Simulation summary

Within PBE+D3(BJ), AgPTe3 (space group C2/m) is found to have a calculated E_gap of 0.00 eV.
thortveitite (Sc2Si2O7) was studied in DFT (PBEsol), where its calculated E_gap equals 4.41 eV.
In experiments on bulk PbI2 (P-3m1), the band gap is 2.3 eV. Within HSE06@PBE, the (001) surface of PbI2 (space group P42/mnm) (4.7 Å film) is found to have a calculated E_gap of 3.29 eV.
Within DFT (PBEsol), Zr4VTa3C4N4 (space group P3m1) is found to have a calculated E_gap of 0.00 eV.
Ca2AsBr (space group P3m1) was studied in DFT (PBEsol), where its calculated E_gap equals 1.77 eV.
HfSiSe (space group P4/nmm) was studied in HSE06 hybrid DFT, where its calculated E_gap equals 0.00 eV.
A nanosheet of NbSeSBr2 (space group P-1) (1-layer-thick film) was studied in HSE06@PBE, where its calculated E_gap equals 2.33 eV.
an ordered Mg0.5Zn0.5Se(11-20) slab (space group R3m) (thickness t = 8.2 Å) was studied in PBE0@PBE, where its calculated E_gap equals 3.98 eV.
A sheet of ReWS4 (space group Pm) (1 layer) was studied in DFT (PBE), where its calculated E_gap equals 0.00 eV.
Experiment gives bulk Sb2Te3 (R-3m) a band gap of 0.3 eV (300 K). Within HSE06 hybrid DFT, a nanosheet of Sb2Te3 (space group R-3m) (1-layer-thick film) is found to have a calculated E_gap of 1.02 eV.
an AlScYN3(11-20) slab (space group P3m1) (thickness t = 8.0 Å) was studied in HSE06 hybrid DFT, where its calculated E_gap equals 1.71 eV.
NiTaSi2 (space group Pmn21) was studied in rev-vdW-DF2, where its calculated E_gap equals 0.00 eV.
Within DFT (PBE), the (11-20) surface of YAlInN3 (space group P3m1) (6.5 Å film) (remark: doubtful: the gap is so narrow that the bands may be crossed or inverted) is found to have a calculated E_gap of 0.08 eV.
Within HSE06@PBE, a CsAsF6(11-20) slab (space group R-3) (thickness t = 3.7 Å) is found to have a calculated E_gap of 8.35 eV.
Experimentally, bulk Mo (Im-3m) has a band gap of 0 eV (a metal, no gap). a body-centered cubic Mo(1 1 0) slab (thickness t = 15.6 Å) was studied in DFT (PBE), where its calculated E_gap equals 0.00 eV.
When bulk SiO2 (phase not stated) is measured, the band gap is 9.0 eV (indirect). A (1 0 0) slab of low cristobalite (SiO2) (thickness t = 5.1 Å) was studied in LAK, where its calculated E_gap equals 6.34 eV.
a monoclinic LaBO3(0 1 0) slab (thickness t = 10.3 Å) was studied in r2SCAN meta-GGA, where its calculated E_gap equals 4.33 eV.
In the lab, bulk BP (F-43m) shows a band gap of 2.0 eV (298 K). a wurtzite BP(10-10) slab (thickness t = 11.1 Å) was studied in DFT-LDA, where its calculated E_gap equals 0.51 eV.
A (010) film of CaSb2 (about 9 Å thick) was studied in DFT-LDA, where its calculated E_gap equals 0.00 eV.
In the lab, bulk AgInO2 (R-3m) shows an optical gap of 1.9 eV (optical onset). Within HSEsol, the (11-20) surface of delafossite AgInO2 (space group R-3m) (4.9 Å film) is found to have a calculated E_gap of 1.79 eV.
When bulk LiInSe2 (orthorhombic, Pna21) is measured, the band gap is 2.86 eV (direct). Within DFT-LDA, the (110) surface of chalcopyrite LiInSe2 (space group I-42d) (8.4 Å film) is found to have a calculated E_gap of 1.74 eV.
Within DFT (PBE), SnMnAs2O8 (space group C2/m) is found to have a calculated E_gap of 0.00 eV.
Within PBE0@PBE, a TeSe5(1 0 0) slab (space group C2) (thickness t = 5.3 Å) is found to have a calculated E_gap of 1.50 eV.
AlInAsSb (space group R3m) was studied in PW91, where its calculated E_gap equals 0.00 eV.